[r²SCAN+rVV10] beta-Ga2O3 (C2/m), (100)-oriented surface, against: GaAs: IP from the functional used for the slab = 7.31 eV, E_vac − E_CBM with the slab's XC functional = 4.27 eV [observed: electron affinity = 4 eV (single crystal, (100) face, photoemission spectroscopy)]
[r²SCAN+rVV10] Ra2ZnP2 (Ibam), (100)-oriented surface: IP from the functional used for the slab = 2.45 eV, E_vac − E_CBM with the slab's XC functional = 1.54 eV
[r²SCAN+rVV10] ScGa3P4 (I-42m), (110)-oriented surface: IP from the functional used for the slab = 5.67 eV, E_vac − E_CBM with the slab's XC functional = 4.11 eV
[r²SCAN+rVV10] LuBiCl6 (R-3), (10-11) surface, against: GaAs: IP from the functional used for the slab = 7.27 eV, E_vac − E_CBM with the slab's XC functional = 3.27 eV